Computed values

| Crystal | Symmetry | System | experimental value | Theory | Remark | Result |
|---|---|---|---|---|---|---|
| ScCu2InO4 | P2/m | - | - | PBE | - | softest optical mode frequency at q = 0 (negative if unstable) 44.83 1/cm; mean electronic dielectric constant ε_∞ 5.604 |
| CuPt-ordered Ga2PAs | - | +1% [11-20] uniaxial strain | GaP0.5As0.5 (alloy, F-43m): smallest direct gap 2.04 eV (polycrystal, 1e+17 carriers per cm³, 300 K, electroreflectance) | HSE06@PBE | - | theoretical smallest direct gap 1.425 eV |
| CaN2 | I4/mmm | - | - | PET-OMAD-S (machine-learned potential) | - | enthalpy of formation -0.7 eV/atom |
| lithium bismuth hafnium oxide LiBiHf2O6 | P4/mmm | - | - | PBEsol | doubtful: it includes the strain energy of another functional's geometry | enthalpy of formation -2.7 eV/atom |
| Cd4SbB3O10 | Cm | -1% isotropic strain within the (010) plane | - | PBE | - | average volume per atom 13 Å³ per atom |
| indium gallium aluminum nitride In4GaAlN6 | P3m1 | - | - | GFN1-xTB (tight binding) | - | average volume per atom 16 Å³ per atom |
| cadmium zinc chloride CdZnCl4 | - | two-dimensional structure | - | rSCAN | - | EA 3.7 eV |
| IrCu2Al6 intermetallic | P2/m | under 16 GPa pressure | - | PBEsol | - | electronic density of states near the Fermi level (within about 0.2 eV) 0.296 states/eV per atom |
| gadolinium ruthenium germanide GdRu2Ge2 | I4/mmm | - | saturation moment per atom 1.4 μB (in a saturating field, 2 K, vibrating-sample magnetometry) | r²SCAN+rVV10 | - | magnetic moment 1.4 μB per atom |
| InGaS2 | P-6m2 | at 0.5 GPa | - | PBEsol+D3 | - | average volume per atom 23 Å³ per atom |
| wurtzite CdS | P63mc | - | band gap 2.5 eV | WC | - | theoretical smallest direct gap 0.997 eV |
| nickel silicide NiSi | Pmmn | - | NiSi (Pnma): formation enthalpy -20.5 kcal/mol (298 K, listed as formation energy) | PBE | doubtful: it includes the strain energy of another functional's geometry | enthalpy of formation -0.4 eV/atom |